Computed values

Crystal & Symmetry & Case & Method & Remark & Cell volume per atom [A^3/atom] & experiment \\
\hline
BaVS3 & Pm-3m & at 4 GPa & mBEEF & doubtful & 20.7 & BaVS3 (P63/mmc) at ambient pressure: volume 21.97 Å³/atom (diffraction) \\
BaMgCu & P4/nmm & -2% biaxial strain in the (001) plane & DFT (r2SCAN) & - & 29.9 & - \\
triclinic Fe$_{4}$As$_{3}$PSe$_{4}$ & No. 2 & P$\bar{1}$ ordered phase, 50% dissimilar pairs & DFT (r2SCAN) & - & 15.4 & - \\
triclinic C$_{18}$H$_{10}$Cl$_{2}$ & No. 2 & - & rVV10 & doubtful: the cell isn't fully relaxed & 10.3 & volume 10.80 Å³/atom (293 K, diffraction) \\
alpha′-Ag$_{3}$In & No. 221 & +1.2% [111] uniaxial strain & DFT-LDA & - & 17.3 & unstrained Ag3In (Pm-3m): volume 17.79 Å³/atom (diffraction) \\
orthorhombic La$_{4}$PdAg$_{3}$ & No. 25 & - & DFT (PBEsol) & - & 26.6 & - \\
1T-tantalum disulphide & - & -2.25% [11$\bar{2}$0] uniaxial strain & r²SCAN+D3(BJ) & - & 19.1 & unstrained TaS2 (Fmm2): volume 35.06 Å³/atom (diffraction) \\
monoclinic GeBiSbSe$_{4}$ & No. 6 & Pm ordered phase, 56% dissimilar pairs & rev-vdW-DF2 & - & 26.7 & - \\
trigonal Ti$_{3}$MoSi$_{2}$ & No. 164 & - & DFT (r2SCAN) & - & 14.8 & - \\
rhombohedral Sc$_{3}$Ti$_{5}$N$_{8}$ & No. 166 & - & PET-OMat-S (machine-learned potential) & - & 10.2 & - \\
monoclinic antimony sesquioxide & No. 11 & at 8 GPa & rev-vdW-DF2 & - & 14.6 & Sb2O3 (Fd-3m) at ambient pressure: volume 17.10 Å³/atom (diffraction) \\
orthorhombic BaCd$_{3}$O$_{4}$ & No. 65 & - & DFT (PBEsol) & - & 17.7 & - \\
chalcopyrite silver indium ditelluride & - & +0.5% biaxial strain parallel to (100) & DFT (r2SCAN) & - & 34.2 & unstrained AgInTe2 (I-42d): volume 33.02 Å³/atom (diffraction) \\
Hf3Ta2WN6 & P3m1 & - & DFT (r2SCAN) & - & 10.9 & - \\
tetragonal Ti$_{2}$Ru$_{4}$Ni$_{2}$Al$_{3}$Si & No. 107 & -2% biaxial strain parallel to (001) & DFT (PBEsol) & - & 12.6 & - \\
C2I4O2Pt2 & C2/c & -2.25% biaxial strain in the (001) plane & r²SCAN+D3(BJ) & - & 28.4 & - \\